DFT results

1. As1 Hg1 K2 (10-10) surface in P6<sub>3</sub>/mmc, 9.0 Å thick layer: GGA-PBEsol CBM depth below vacuum 2.23 eV
2. Cu1 P3 Si2 (11-20) surface in P3m1, 7.5 Å thick layer: GGA-PBE density of states within about 0.2 eV of the Fermi energy 0.492 states/eV per atom
3. C6 Pb1 Si5 in P3m1, neutral Pb on the Si site (site 5 of 5), 36-atom cell, chemical potentials of the pure elements: PET-OMat-S (machine-learned potential) E<sub>f</sub> 3.94 eV
4. ZrGeTe4 in Cmc21, (110) surface, 7.7 Å film: HSE06@PBE calculated VBM–CBM gap 0.98 eV; vs lab value: bulk ZrGeTe4 (Cmc21): band gap 0.5 eV (photoresponse onset)
5. Ge1 Si1 W1 (1 0 0) surface in I4mm, 8.2 Å thick layer: GGA-PBE vacuum work function 4.83 eV
6. Si2 Sn1 in I4<sub>1</sub>/amd: GGA-PBE (remark: doubtful: it includes the strain energy of another functional's geometry) E<sub>f</sub> 0.30 eV atom⁻¹
7. zinc-blende InSb in F-43m, (110) surface, 6.9 Å film: GGA-PBE ionisation energy 4.49 eV; vs lab value: ionisation energy 4.77 eV (single crystal, (110) face, photoelectric threshold)
8. Ru in Fm-3m: GGA-PBEsol volume 13.4 Å^3/atom; vs lab value: Ru (P63/mmc): volume 13.55 Å³/atom (diffraction)
9. HfZrO4 in P-421m, neutral Zr vacancy, 24-atom cell: LDA (remark: doubtful: the moment doesn't fit the electron count, so bands are partly filled on this k-mesh) total spin moment per cell 2.458 μ_B, max. atomic spin moment m<sub>s</sub> 0.630 μ_B
10. Ag1 Cu1 S1 (0 1 0) surface in Cmcm, 13.7 Å thick layer: LAK CBM depth below vacuum 4.16 eV
11. Pt1 S4 Sn1 in P3m1, Cr on the Pt site, 1 out of 4: rev-vdW-DF2 substitution energy 0.10 eV
12. BaCaPb2Ti4O12 in Amm2: PBE0 calculated VBM–CBM gap 4.56 eV
13. umangite (Cu<sub>3</sub>Se<sub>2</sub>), (1 0 0) face, 12.5 Å thick layer: vdW-DF-C09 vacuum work function 5.55 eV
14. Li2 Se4 Sn1 Zn1 in I-4: GGA-PBE unit-cell parameter a 5.979 Å, unit-cell parameter c 11.42 Å
15. γ-TiCu (0 0 1) surface, 17.5 Å thick layer: WC calculated VBM–CBM gap 0.00 eV
16. WSSe, neutral W vacancy in a sheet, 36-atom cell: GGA-PBE (remark: doubtful) ionisation energy 5.56 eV
17. Al5P2As3 in I-4m2, (100) surface, 4.0 Å film: GGA-PBEsol CBM depth below vacuum 3.80 eV
18. Al6 La1 in P4/nbm: GGA-PBEsol density of states within about 0.4 eV of the Fermi energy 0.285 states/eV per atom
19. pyrite-type OsS<sub>2</sub> (0 0 1) surface, 11.2 Å thick layer: r²SCAN surface formation energy 1.49 J m-2
20. ordered GaTe<sub>0.5</sub>S<sub>0.5</sub> in R3m: HSE06@PBE calculated direct gap E<sub>g</sub>,dir 1.127 eV
21. La3ThZn2 in Fmm2: r²SCAN E<sub>f</sub> -0.16 eV atom⁻¹
22. ordered Sr<sub>1.5</sub>Ca<sub>1.5</sub>Hg<sub>2</sub> in Amm2, Al on the Hg site (site 3 of 3), 12.5% Al substitution: GGA-PBEsol unit-cell parameter a 4.434 Å, b lattice parameter 12.18 Å, unit-cell parameter c 11.95 Å, average distance from the dopant site to its 9 nearest neighbors 3.301 Å, relative change in volume per atom 0.026 %
23. NbW in Cmme, (010) surface, 9.1 Å film: GGA-PBEsol vacuum work function 4.73 eV
24. Ge2N2O in Cmc21, (010) surface, 11.6 Å film: LDA calculated direct gap E<sub>g</sub>,dir 1.901 eV